When HgEu3O [Pm-3m] is calculated with r2SCAN meta-GGA, the volume is 25 Å³ per atom.

We ran r2SCAN meta-GGA on CuCd2GaS4 [Pmn21] and found that its volume is 22 Å³ per atom.

When RhFe8Cu16Si7Se32 [C2] is calculated with r2SCAN meta-GGA, the volume is 21 Å³ per atom.

When Sc3Ge7 [Cmmm] is calculated with r2SCAN meta-GGA, the volume is 18 Å³ per atom.

When ZrGeO4 [I4_1/a] is calculated with HSE06 hybrid DFT, the volume is 10 Å³ per atom. Measurements on it find a volume of 10.41 Å³/atom (diffraction).

We ran r²SCANh on Sn15ZrMg16P32 [I-4] and found that its volume is 25 Å³ per atom.

When double perovskite Sr2AlTaO6 [Fm-3m] is calculated with r²SCAN+rVV10, the volume is 12 Å³ per atom.

We ran r2SCAN meta-GGA on NiZrSi2 [Cmcm] and found that its volume is 15 Å³ per atom.

When VTi2Te4 [C2/m] is calculated with r2SCAN meta-GGA, the volume is 25 Å³ per atom.

When K3Ni2O4 [Cmcm] is calculated with r²SCAN+U, the volume is 16 Å³ per atom. Experimentally, K3Ni2O4 (Cmcm) has a volume of 16.02 Å³/atom (diffraction).

We ran r2SCAN meta-GGA on Ga6Cu6Ca [Immm] and found that its volume is 14 Å³ per atom.

When Na2O [Fm-3m] is calculated with r²SCAN+rVV10, the volume is 14 Å³ per atom. When Na2O (Fm-3m) is measured, the volume is 14.25 Å³/atom (diffraction).